DFT (PBEsol) gives LuSe in F-43m, #216 an E_f of -1.17 eV atom⁻¹.
PET-OMAD-S+D3(BJ) (machine-learned potential) gives ordered ZnS0.75Se0.25 in P3m1, #156 a G_H of 31.44 GPa, an E_VRH of 83.09 GPa, a C11 of 123.5 GPa, a C12 of 61.59 GPa, a C13 of 46.57 GPa and a C33 of 142.4 GPa.
DFT (PBEsol) gives Sn2Sb2Te5 in P1, #1 a unit-cell edge length a of 6.167 Å, a unit cell dimension b of 7.520 Å, a c lattice constant of 7.531 Å, a density of 6.387 g/cm3 and an average nearest-neighbor distance of 2.981 Å.
r2SCAN+D3(BJ) gives WSTe in Pm, #6 (-3% uniaxial strain along [010], other dimensions held) an average nearest-neighbor distance of 2.525 Å, a min. W–1NN distance of 2.387 Å and a longest center-to-vertex distance in the W coordination polyhedron of 2.895 Å.
SCAN predicts that TaNb2VC2 in Cm (+1.2% uniaxial strain along [100]) has a calculated band gap E_g of 0.00 eV.
PBE+D2 predicts that MnCl2 in Fm-3m, #225 (remark: not the ground state) has an average volume per atom of 21.3 Å³ per atom.
HSE06@PBE predicts that BaSnN2C2S2Cl2 in Pm, #6 has a calculated direct band gap of 3.696 eV.
DFT (PBEsol) predicts that L21 LuCu2In has a density of 10.34 g/cm3, an average nearest-neighbor distance of 2.791 Å, a unit-cell edge length a of 6.446 Å and an average nearest-neighbor distance at the 8-coordinate Cu site of 2.791 Å. Experiment gives LuCu2In (Fm-3m) a = 6.509 Å (diffraction).
PET-OMAD-S+D3(BJ) (machine-learned potential) predicts that TaMo2ReS8 in Pmm2, #25 (-0.5% biaxial strain in the (010) plane) has an average volume per atom of 16.4 Å³ per atom.
DFT (PBEsol) gives NiAgCu2 in P2, #3 (+4.5% biaxial strain in the (001) plane) an average volume per atom of 13.1 Å³ per atom.
DFT (PBE) gives NaCl-type SnAs (+2.4% shear strain between [110] and [001]) (remark: doubtful) an electronic density of states near the Fermi level (within about 0.2 eV) of 0.349 states/eV per atom.
DFT (PBEsol) predicts that ordered CdS0.5Te0.5 in R3m, #160 (at 0.5 GPa) has a calculated band gap E_g of 0.00 eV.
MACE-MPA-0+D3(BJ) (machine-learned potential) predicts that bayerite H3AlO3 (-2% biaxial strain in the (100) plane) has an E(ε) − E(0) of 4.582 meV per atom and an average in-plane stress (tensile positive) of -5.168 GPa.
DFT (PBEsol) gives PbSn2Se3 in P-3m1 (remark: without LO-TO splitting) an ω_max(Γ) of 158 1/cm.
DFT (PBE) gives ordered BaZr0.5Ti0.5O3 in P4/mmm, #123 (+3% shear strain between [001] and [110]) an average nearest-neighbor distance of 2.200 Å, a min. O–1NN distance of 1.998 Å and a longest center-to-vertex distance in the O coordination polyhedron of 2.125 Å.
DFT (PBEsol) predicts that AgAu2Sn in F-43m, #216 has an E_f of -0.05 eV atom⁻¹.
DFT (PBEsol) predicts that a sheet of GaSe has an electron affinity χ of 3.79 eV.
SevenNet-l3i5 (machine-learned potential) predicts that Sr4BiNbO8 in C2/m, #12 (remark: without LO-TO splitting) has an ω_max(Γ) of 661 1/cm.
PBE0 predicts that Sc2YGaSiO8 in Cm has a calculated band gap E_g of 5.80 eV.
PET-OMat-S (machine-learned potential) gives LaGa2 in P6/mmm (-1.5% biaxial strain in the (0001) plane) (remark: without LO-TO splitting) an ω_max(Γ) of 249 1/cm.
WC gives LiAlS2 in P3m1 (-1.5% biaxial strain in the (0001) plane) an E(ε) − E(0) of 3.368 meV per atom and an average in-plane stress (tensile positive) of -1.688 GPa.
hybrid DFT (HSE06) gives Zn2HgSeTe2 in I-4m2 (on the lattice of Cd2HgSeTe2) a calculated band gap E_g of 0.68 eV.
PET-OMat-S (machine-learned potential) gives Sr2MnFeO6 in P4/mmm, #123 a B_0 of 124 GPa.
DFT (LDA) gives HfZr2VN4 in Pmm2 an electronic density of states near the Fermi level (within about 0.2 eV) of 0.501 states/eV per atom, a near-E_F spin polarization of 20.15 % and a largest atomic spin magnetic moment of 0.766 μ_B.